First-principles data

GGA-PBEsol predicts that rhombohedral BaBiO₃ has a cell volume per atom of 16.4 Å^3/atom. As measured, it has a volume of 16.58 Å³/atom (diffraction).
optPBE-vdW gives cubic MnPd₂Pb (space group Fm3̄m) a cell volume per atom of 17.8 Å^3/atom.
rev-vdW-DF2 predicts that 3R-MoSe₂ (-0.8% uniaxial strain along [0001]) has a cell volume per atom of 20.3 Å^3/atom.
r²SCAN gives PdSnSb2 (space group Cmmm) a cell volume per atom of 24.7 Å^3/atom.
GGA-PBEsol gives tetragonal W₂NbAl (space group P4₂/mmc) a cell volume per atom of 15.7 Å^3/atom.
HSE gives V2TaMoSi4 (space group Pmm2) a cell volume per atom of 14.0 Å^3/atom.
GGA-PBEsol predicts that orthorhombic CaZn₂ (space group Imma) has a cell volume per atom of 20.1 Å^3/atom.
HSE12s+SOC predicts that rhombohedral GeSi₆C (space group R3m) (at 15 GPa) has a cell volume per atom of 16.1 Å^3/atom.
GGA-PBEsol predicts that triclinic SrCuAgSnSSe₃ (space group P1) has a cell volume per atom of 24.3 Å^3/atom.
HSE gives cubic RhPdCuAl (space group F4̄3m) (at 6 GPa) a cell volume per atom of 12.8 Å^3/atom.
MACE-MPA-0 (machine-learned potential) predicts that monoclinic Lu₂Ag₂Se₃S (space group Cm) (at 2 GPa) has a cell volume per atom of 23.8 Å^3/atom.
r²SCAN predicts that gamma-TaNO (-3% uniaxial strain along [001]) has a cell volume per atom of 13.3 Å^3/atom. Experiment gives unstrained TaNO (C2/m) a volume of 13.51 Å³/atom (diffraction).
GGA-PBEsol gives tetragonal Mo₂Ge₃ (space group I4/mmm) a cell volume per atom of 14.9 Å^3/atom.
r²SCAN0 predicts that rhombohedral MgY₂HfO₆ (space group R3) has a cell volume per atom of 12.5 Å^3/atom.
r²SCAN+rVV10 predicts that tetragonal Hg₂SnGeAs₄ (space group I4̄) has a cell volume per atom of 26.5 Å^3/atom.
GGA-PBEsol predicts that trigonal SnCd₂SSe₂ (space group P3m1) has a cell volume per atom of 22.7 Å^3/atom.